Calculated properties

Q: What does SevenNet-l3i5 (machine-learned potential) give for SnSi<sub>3</sub>O<sub>8</sub> [Immm, No. 71] (-1% (001) biaxial strain)?
A: The energy relative to the unstrained structure is 4.282 meV/atom and the mean in-plane normal stress in the tension-positive convention is -7.682 GPa.

Q: What does BLYP give for Co<sub>2</sub>InCu [Cm, No. 8]?
A: The total magnetic moment per atom is 0.6 μB per atom.

Q: What does GGA-PBEsol give for Ga3PAs2 [P63mc] (-0.8% biaxial strain in the (10-10) plane)?
A: The m<sub>h</sub>* (harmonic average over directions) is 0.143 m_e, the energy relative to the unstrained structure is 1.693 meV/atom and the mean in-plane normal stress in the tension-positive convention is -1.354 GPa.

Q: What does PET-OMAD-S (machine-learned potential) give for Mg<sub>4</sub>S<sub>2</sub>SeTe [Cmmm, No. 65]?
A: The average volume per atom is 20 Å³ per atom.

Task: estimate the DFT-LDA result for rhombohedral antimony [R-3m, No. 166] (remark: doubtful: the k-mesh, or the interpolation on it, may be too coarse).
Answer: electronic density of states near the Fermi level (within about 0.2 eV) 0.076 states/eV per atom

Task: estimate the PBE0@PBE result for SnGeO<sub>4</sub> [Cmmm, No. 65] (sheared by +2.25% between the [010] and [001] axes).
Answer: calculated E<sub>g</sub>^dir 3.071 eV

Q: What does r2SCAN0 give for ScAlB<sub>2</sub>N<sub>4</sub> [Pm, No. 6] (uniaxial strain ∥ [001]: -3%, transverse dimensions constant)?
A: The calculated E<sub>g</sub> is 4.4 eV.

Q: What does GGA-PBE give for TiMoN<sub>2</sub> [P-3m1, No. 164] (P-3m1 ordering, 62% unlike pairs)?
A: The average volume per atom is 10 Å³ per atom.

Task: estimate the revPBE result for MoCoSi [F-43m, No. 216] (in the unit cell of HfCoSi) (remark: doubtful).
Answer: spin polarization near the Fermi level 68.30 %

Task: estimate the SevenNet-l3i5 (machine-learned potential) result for Mg<sub>14</sub>AlSb [P-6m2, No. 187] (-1.2% (10-10) biaxial strain).
Answer: average volume per atom 22 Å³ per atom

Task: estimate the DFT-LDA result for ZnGaAlSe<sub>4</sub> [I-4, No. 82].
Answer: Debye temperature (elastic) 279.9 K

Task: estimate the GGA-PBEsol result for Ga3AlAs4 [Pmm2] (+1% uniaxial strain along [100]).
Answer: length of lattice vector a 4.050 Å, length of lattice vector b 8.023 Å, c lattice constant 5.629 Å, ρ 4.864 g/cm3, mean distance to the closest neighbouring atom 2.453 Å and minimum distance from As to its nearest neighbors 2.451 Å

Q: What does PET-OMat-S (machine-learned potential) give for sphalerite-type cadmium selenide?
A: The average volume per atom is 30 Å³ per atom.
In the lab, CdSe (P63mc) shows a volume of 28.05 Å³/atom (diffraction).

Q: What does PET-OMAD-S (machine-learned potential) give for TaNb<sub>4</sub>N<sub>5</sub> [R-3m, No. 166] (remark: without LO-TO splitting)?
A: The maximum zone-center phonon frequency (no LO-TO splitting) is 606 1/cm.

Task: estimate the GW (G₀W₀@PBE) result for Al<sub>2</sub>GaP<sub>3</sub> [Cc, No. 9].
Answer: calculated E<sub>g</sub>^dir 2.583 eV

Task: estimate the r²SCAN result for NaScF4 [P-6] (+2% biaxial strain in the (11-20) plane).
Answer: energy relative to the unstrained structure 3.844 meV/atom and mean in-plane normal stress in the tension-positive convention 3.209 GPa

Q: What does r²SCAN give for Rh<sub>2</sub>Sb [Fm-3m, No. 225]?
A: The average volume per atom is 18 Å³ per atom.
In the lab, Rh2Sb (Pnma) shows a volume of 15.89 Å³/atom (diffraction).

Q: What does HSE06@PBE give for Y<sub>2</sub>Ga<sub>5</sub>BN<sub>8</sub> [P3m1, No. 156] (at 9 gigapascals)?
A: The calculated E<sub>g</sub> is 2.5 eV.

Task: estimate the GGA-PBE result for Al<sub>3</sub>B<sub>5</sub>Ge [Amm2, No. 38].
Answer: electronic density of states near the Fermi level (within about 0.2 eV) 0.194 states/eV per atom

Q: What does GGA-PBEsol give for CdMnSe2 [R-3m] (-2.4% biaxial strain in the (0001) plane)?
A: The electronic density of states near the Fermi level (within about 0.4 eV) is 0.280 states/eV per atom, the maximum spin magnetic moment on a single atom is 4.109 Bohr magnetons, the energy relative to the unstrained structure is 7.173 meV/atom and the mean in-plane normal stress in the tension-positive convention is -2.284 GPa.

Task: estimate the SevenNet-l3i5 (machine-learned potential) result for MnAs<sub>2</sub>FeO<sub>6</sub> [R3m, No. 160].
Answer: average volume per atom 14 Å³ per atom

Q: What does rVV10 give for GeTi<sub>3</sub>C<sub>3</sub>Sn [P3m1, No. 156]?
A: The average volume per atom is 16 Å³ per atom.

Task: estimate the GGA-PBEsol result for Cd3Se2Te [P3m1] (+2.25% uniaxial strain along [0001], other dimensions held).
Answer: mean distance to the closest neighbouring atom 2.685 Å, minimum distance from Se to its nearest neighbors 2.653 Å and longest Se bond length in the first coordination shell 2.684 Å

Q: What does r²SCAN give for L12 Cu<sub>3</sub>Ag (-1% (001) biaxial strain) (remark: doubtful)?
A: The average Fermi velocity is 8.997 10⁵ m/s.